Computed values

According to HSE, enargite Cu3AsS4 (remark: doubtful: the result may owe much to the strain of another method's geometry) has a calculated band-gap energy of 0.98 eV. As measured, it has a band gap of 1.24 eV.
At the SCAN+rVV10 level, InGaS2 (I4/mcm) (constrained to the InAlS2 lattice) shows a calculated band-gap energy of 0.00 eV.
According to HSE, ScRh3C (Pm-3m) has a calculated band-gap energy of 0.00 eV.
At the r²SCAN level, TaWCr2 (Fm-3m) shows a calculated band-gap energy of 0.00 eV.